Computed values

FeCuGa2 (P4/mmm), uniaxial strain ε = -1.2% along [001] / GGA-PBEsol / orbital moment of the most magnetic element: 0.068 μB / energy relative to the unstrained cell: 0.082 meV/atom / uniaxial stress, positive in tension: -0.259 GPa
ScHfCu4Ga2 (P4/mmm) / GGA-PBEsol / formation energy: -0.16 eV/atom
Os2Co3Ge (P-3m1) / WC / density of states within about 0.2 eV of the Fermi level: 1.284 states/eV per atom / spin polarisation near the Fermi level: -25.92 % / largest spin moment on one atom: 0.657 μB
Na2AuGaF6 (C2/m), biaxially strained by +1% in the (100) plane, cell otherwise fixed / HSE (remark: doubtful) / hole mass (harmonic mean over directions): 6.118 m_e
C5H6N2O5 (P-1) / LDA (remark: doubtful) / electron effective mass: 5.74 m_e
Ti8Fe6IrPt (I4/mmm) / r2SCAN+rVV10 / formation energy: -0.39 eV/atom
Rh2CuGe (Fm-3m) / SevenNet-0 (machine-learned potential) / volume: 13.5 Å³/atom
TaW7 (Cmmm) / GFN1-xTB (tight binding) / elastic Debye temperature: 381.6 K
ZnO (zinc monoxide) (P3m1) / SevenNet-0 (machine-learned potential) / volume: 12.4 Å³/atom [lab value: ZnO (P63mc): volume = 11.90 Å³/atom (293 K, diffraction)]
GeSi2 (P-3m1), under biaxial strain of -1.2% in the (0001) plane / r²SCAN / volume: 20.5 Å³/atom
Mn2Fe5Pd (P4mm) / r²SCAN / magnetic moment: 2.60 μB/atom
1T-platinum disulphide, +4.5% shear deformation between [11-20] and [0001] / TASK (remark: doubtful) / hole mass (harmonic mean over directions): 0.525 m_e
hexagonal Mn3Sn / r²SCAN / lattice constant a: 5.757 Å / lattice constant c: 4.599 Å / density: 7.134 g/cm³ / mean distance to the nearest neighbour: 2.827 Å [lab value: a = 5.67, c = 4.53 Å (diffraction)]
Sc6MnTeSe (P-62m) / MACE-MPA-0 (machine-learned potential) / bulk modulus: 60 GPa
Ag4Cd4Bi (I4/mmm) / PET-OMat-S (machine-learned potential) / formation energy: 0.00 eV/atom
Tl2AuI3Br2 (P-1) / HSE / theoretical smallest direct gap: 0.984 eV
C4Br4S3 (P-1) / rVV10 / lowest optical phonon at the zone centre (negative if imaginary): 26.15 cm⁻¹
Zr2PtNi3In2 (P-4m2) / LAK / density of states within about 0.2 eV of the Fermi level: 0.694 states/eV per atom
K5AgO2Se (P4/mmm), +2% strain along [001], no Poisson relaxation / HISS / electron effective mass: 0.63 m_e
Ba2ZnAsSb (Cmc21), keeping the Sr2ZnAsSb lattice / N12-SX / theoretical band gap: 0.46 eV
CoRh2S4 (Fd-3m) / SCAN+rVV10 / density of states within about 0.4 eV of the Fermi level: 0.568 states/eV per atom
Ti3NbCu2 (P4/mmm) / PET-MAD-S 1.6 (machine-learned potential) / lowest optical phonon at the zone centre (negative if imaginary): 106.9 cm⁻¹
TiW2Mn (P4/nmm) / LAK / formation energy: 0.11 eV/atom
CrPt5 (P4/mmm), under biaxial strain of +1% in the (001) plane / vdW-DF2 (remark: doubtful) / largest spin moment on one atom: 2.278 μB / energy relative to the unstrained cell: 3.515 meV/atom / mean in-plane stress, positive in tension: -0.906 GPa